Calculated properties

With PBEsol+D3(BJ)-ATM, we obtain for In$_{2}$PSb [P$\bar{4}$m2] a lowest q = 0 optical phonon frequency ν$_{opt}$ (minus sign if imaginary) of 42.98 cm⁻¹. With MACE-MPA-0 (machine-learned potential), we obtain for LaAl3O6 [P3m1] a second-order elastic constant C$_{11}$ of 193.2 GPa, a second-order elastic constant C$_{12}$ of 132.4 GPa, a second-order elastic constant C$_{13}$ of 31.61 GPa, a second-order elastic constant C$_{33}$ of 74.10 GPa and a second-order elastic constant C$_{44}$ of 21.67 GPa. Calculations on Ba3ZrTi2Se9 [P4mm] with DFT (PBEsol) yield an atomic volume of 26.1 Å³/atom. Calculations on SiO$_{2}$ [P6$_{2}$22] with Vashishta (force field) yield an atomic volume of 13.3 Å³/atom. As measured, SiO2 (P6222) has a volume of 13.23 Å³/atom (diffraction). Calculations on CaO$_{2}$ [I4/mmm] with vdW-DF-cx yield a calculated lowest direct bandgap of 2.824 eV. Calculations on GaKSiO$_{4}$ [P6$_{3}$] with HSE06@PBE yield a calculated E$_{gap}$ of 5.80 eV. With DFT-LDA, we obtain for Al$_{5}$Nb [P$\bar{3}$m1] an atomic volume of 16.2 Å³/atom. Calculations on Lu$_{3}$GaO$_{6}$ [R3] with MACE-MPA-0 (machine-learned potential) yield a K$_{0}$ of 158 GPa. Calculations on MoWSe$_{3}$Te [P3m1] (biaxially strained by -3.6% in the (0001) plane, cell otherwise fixed) with HSE06@PBE yield a calculated lowest direct bandgap of 1.635 eV. Calculations on InSbTe3 [R3m] (+1% uniaxial strain along [11-20]) with PBE+D3(BJ) yield a mean transverse normal strain of -0.360 %. Calculations on PtS [P4$_{2}$/mmc] with DFT (PBEsol) yield a second-order elastic constant C$_{33}$ of 326.6 GPa, a second-order elastic constant C$_{44}$ of 28.29 GPa, a VRH Poisson's ratio of 0.395, a polycrystalline longitudinal elastic wave velocity v$_{l}$ of 4.342 km/s, an aggregate shear-wave velocity V$_{S}$ of 1.810 km/s and a Debye temperature (elastic) of 231.2 K. With DFT (PBE), we obtain for Mn6Au8Zn15 [Fm-3m] a maximum atom-resolved spin moment of 3.590 Bohr magnetons.